Computed values

Compound; Space group; Case; Theory; Remark; Result; observed
Al₂Sr₂Si₂P₅N; P1; -; TPSS; doubtful: it includes the strain energy of another functional's geometry; enthalpy of mixing ΔH_mix from the P21 end members SrAlSiN₃ and SrAlSiP₃ 27.98 meV per atom; -
RuTa₃N₄; P6̄m2; -; PET-MAD-S 1.6 (machine-learned potential); -; volume per atom 11 Å³ per atom; -
AlPt₂Sc₃; Immm; -; PBEsol; -; "average DOS within approximately ±0.2 eV of the Fermi level 0.656 states/eV per atom; Voigt–Reuss–Hill shear modulus 37.56 GPa; Young's modulus E in the Hill approximation 101.8 GPa; isotropic Poisson ratio (VRH) 0.355; vL (polycrystal) 4.492 km/s; S-wave velocity of the polycrystalline material 2.132 km/s"; -
IrRuCuAl; F-43m; -; SCAN; -; ΔEf -0.3 eV/atom; -
AgCu₇S₄; Cm; -; rVV10; -; mean nearest-neighbour (NN) distance of silver for a coordination number of 6 2.700 angstrom; -
SnMg₂GeP₄; I4̄; -; PET-OMAD-S (machine-learned potential); -; "elastic modulus C44 37.04 GPa; isotropic Poisson ratio (VRH) 0.313; vL (polycrystal) 5.506 km/s; S-wave velocity of the polycrystalline material 2.874 km/s; Debye temperature derived from elastic moduli 334.9 K"; -
Sr5MgS6; C2/m; -; SevenNet-0 (machine-learned potential); without LO-TO splitting; ω_max(Γ) 255 cm^-1; -
Al₆Zn₂Co; P6̄2m; -; SCAN; -; average DOS within approximately ±0.2 eV of the Fermi level 0.400 states/eV per atom; -
AlNi₇; I4/mmm; (100) in-plane biaxial strain of +0.75%; r2SCAN; -; "average DOS within approximately ±0.2 eV of the Fermi level 0.954 states/eV per atom; spin polarization P close to the Fermi level -58.43 %; max. atomic spin moment ms 0.754 μB; strain energy Es 0.887 meV per atom; ⟨σ∥⟩ (tension positive) 1.791 GPa"; -
In2AlGaSe4; I-42m; -; WC; -; ΔEf -0.6 eV/atom; -
Pb₄SSe₂Te; P2/m; (001) in-plane biaxial strain of +1.6%, no out-of-plane cell relaxation; optB88-vdW; -; calculated Eg 0.5 eV; -
Pd₅ZnV₂; I4/mmm; -; WC; -; calculated Eg 0.0 eV; -
MnPt4; I4/m; -; mBEEF; not the ground state; net spin moment 0.9 μB per atom; -
AlRuBiLaO₆; R3; at 6 gigapascals; r2SCAN; -; "average DOS within approximately ±0.2 eV of the Fermi level 0.398 states/eV per atom; spin polarization P close to the Fermi level -99.87 %; max. atomic spin moment ms 0.643 μB"; -
mercury(II) iodide; Cmc2₁; at 2 gigapascals; HSE06+D3; -; volume per atom 36 Å³ per atom; HgI2 (Cmc21) at ambient pressure: volume = 40.75 Å³/atom (diffraction)
ZnAl2SnAs4; I-42m; -; r2SCAN+SOC; -; ΔEf -0.4 eV/atom; -
InB3Sb2As2; R3m; -; LDA; -; volume per atom 19 Å³ per atom; -
HgP₂; C2/m; -; r2SCAN; -; volume per atom 23 Å³ per atom; -
Fe₅Hf; F4̄3m; at 5 gigapascals; HSE06; -; lowest zone-centre optic mode frequency (negative when imaginary) 164.0 cm^-1; -
PbCdN₂; I4̄2d; -; PET-MAD-S 1.6 (machine-learned potential); without LO-TO splitting; ω_max(Γ) 512 cm^-1; -
CoPt3Si8; Pm-3m; -; MS-B86bl; -; volume per atom 15 Å³ per atom; -
Ag₃SeO₄F; P4̄3m; -; SevenNet-0 (machine-learned potential); without LO-TO splitting; ω_max(Γ) 721 cm^-1; -
Al₂ZrZn₃Ir₆; Immm; (100) in-plane biaxial strain of -1.5%; r2SCAN; -; lowest zone-centre optic mode frequency (negative when imaginary) 83.60 cm^-1; -
K₂HOCl; P2₁/m; -; LDA; doubtful: it includes the strain energy of another functional's geometry; ΔEf -1.8 eV/atom; -
HgNa₂Cs₂Sb₂; R3̄m; -; BLYP+D3(BJ); -; electron band mass 0.31 m_0; -
SnAlAgTe₄; I4̄; -; PBEsol; doubtful; "average high-frequency dielectric constant 12.53; isotropic average of the lattice thermal conductivity tensor at room temperature 1.916 W/m·K; lattice thermal conductivity perpendicular to the c axis at room temperature 1.775 W/m·K; c-axis lattice thermal conductivity at room temperature 2.199 W/m·K; average κL at room temperature (isotopically pure) 1.939 W/m·K; static refractive index n(0) averaged over directions 3.540"; -
ZrLa₂MgO₆; R3̄; in the unit cell of MgLa₂TiO₆; PBEsol; without LO-TO splitting; ω_max(Γ) 776 cm^-1; -
rutile stannic oxide; P4₂/mnm; (100) in-plane biaxial strain of +3%; LDA; -; volume per atom 12 Å³ per atom; unstrained SnO2 (P42/mnm): volume = 11.92 Å³/atom (diffraction)
CdSnPAs; Cc; -; HSE06; -; ΔEf -0.2 eV/atom; -
CuTl2PS2; I-4m2; -; PBEsol; -; "Voigt–Reuss–Hill shear modulus 22.26 GPa; Young's modulus E in the Hill approximation 59.60 GPa; elastic modulus C11 100.8 GPa; elastic modulus C12 33.74 GPa; elastic modulus C13 52.50 GPa; elastic modulus C33 76.38 GPa"; -
gupeiite (triiron silicide); -; -; PBEsol; -; volume per atom 11 Å³ per atom; volume = 11.34 Å³/atom (diffraction)
YFI₂; P6₃/mmc; -; rVV10; -; bulk modulus B 31 GPa; -